Computed values

monoclinic Hg₂SO₄ (P2/c) (under biaxial strain of -2% in the (001) plane) was studied in PET-OMat-S+D3(BJ) (machine-learned potential), where its volume equals 17.2 Å³/atom. In experiments on unstrained Hg2SO4 (P2/c), the volume is 16.59 Å³/atom (295 K, diffraction).
Within PBE+U, orthorhombic PbMn₂Sb₃O₈ (Ama2) is found to have a formation energy of -1.82 eV/atom.
Within r2SCAN, erniggliite (Tl₂As₂SnS₆) (under biaxial strain of +2.4% in the (0001) plane) is found to have a lattice constant a of 6.876 Å, a lattice constant c of 7.195 Å, a density of 4.902 g/cm³, a mean distance to the nearest neighbour of 2.481 Å, a shortest distance from S to its first shell of neighbours of 2.266 Å and a longest distance from S to its first shell of neighbours of 2.266 Å. Measurements on unstrained Tl2As2SnS6 (P-3) find a = 6.706 Å (single crystal, 293 K, single-crystal X-ray diffraction). Measurements on unstrained Tl2As2SnS6 (erniggliite, P-3) find a density of 5.24 g/cm³ (X-ray density).
Within BLYP, a two-dimensional structure of WNbTe₄ (isotropic in-plane strain of -1.5%) is found to have a work function of 4.64 eV.
Within PET-OMAD-S+D3(BJ) (machine-learned potential), monoclinic Ga₂In₃ScAs₆ (Cm) is found to have a bulk modulus of 60 GPa.
A two-dimensional structure of ReWS₄ was studied in vdW-DF-cx, where its density of states within about 0.2 eV of the Fermi level equals 0.482 states/eV per atom.
trigonal Sc₂C (P3̄m1) was studied in PBEsol, where its resistivity times mean free path, ρλ (along c) equals 36.19 10⁻¹⁶ Ω m².
tetragonal TaHfPb₂O₆ (P4/mmm) was studied in PBE (remark: doubtful: it includes the strain energy of another functional's geometry), where its formation energy equals -2.26 eV/atom.
Within PBE, α-Ta2C (P-3m1) (+2% biaxial strain in the (0001) plane) is found to have a volume of 14.3 Å³/atom. As measured, unstrained Ta2C (P-3m1) has a volume of 13.77 Å³/atom (293 K, diffraction).
Mg4SnSiO8 (F-43m) was studied in PBEsol, where its hole mass (harmonic mean over directions) equals 3.027 m_e.
trigonal Si₄Ge₂CSn (P3m1) (ordered, space group P3m1, 31% unlike pairs) was studied in GFN1-xTB (tight binding), where its volume equals 20.2 Å³/atom.
Within PBEsol, SrFe2P4O14 (P-1) (-3% biaxial strain in the (001) plane) (remark: not the ground state; doubtful) is found to have a mean electron effective mass of 6.37 m_e.
hexagonal HfSiC₂ (P6₃mc) (under biaxial strain of +0.8% in the (0001) plane) was studied in r2SCAN, where its mean electronic relative permittivity equals 10.80.
trigonal Al₂NP (P3m1) was studied in PET-OMat-S (machine-learned potential), where its elastic constant C44 equals 53.86 GPa.
Within LDA, LiO8 (C2/m) (+2% biaxial strain in the (001) plane, other dimensions held) is found to have a computed band gap of 0.00 eV.
L21 InAg₂La (under biaxial strain of +1.5% in the (110) plane) was studied in PBEsol, where its computed band gap equals 0.00 eV.
Within PBEsol, Cd6SeTe5 (Cm) (on the lattice of Hg6SeTe5) is found to have a mean distance to the nearest neighbour of 2.752 Å and a mean distance from the Cd site to its 4 nearest neighbours of 2.796 Å.
Within PET-OMat-S (machine-learned potential), VTaO4 (Pnc2) is found to have a lowest optical phonon at the zone centre (negative if imaginary) of 123.3 cm⁻¹.
mullite-type Al₄Bi₂O₉ (under biaxial strain of -2% in the (001) plane) was studied in PBEsol, where its hole mass (harmonic mean over directions) equals 1.886 m_e, its energy relative to the unstrained cell equals 7.892 meV/atom and its mean in-plane stress, positive in tension equals -5.061 GPa.
Within PBE, trigonal NiCoTe₂ (P3̄m1) (at 5 GPa) is found to have a lowest optical phonon at the zone centre (negative if imaginary) of 105.2 cm⁻¹.
hexagonal MoSnS₄ (P6̄m2) (under biaxial strain of -2% in the (0001) plane) was studied in PBE+D3(BJ), where its volume equals 18.8 Å³/atom.
TaNbSi4 (P2) was studied in SCAN, where its density of states within about 0.4 eV of the Fermi level equals 0.293 states/eV per atom.
Within LDA, a two-dimensional structure of PtHfS₂Se₂ (isotropic in-plane strain of +1.6%) is found to have a mean electron effective mass of 0.37 m_e.
TiAg (P-6m2) was studied in PBE, where its density of states within about 0.2 eV of the Fermi level equals 1.402 states/eV per atom and its mean Fermi velocity equals 2.546 10⁵ m/s.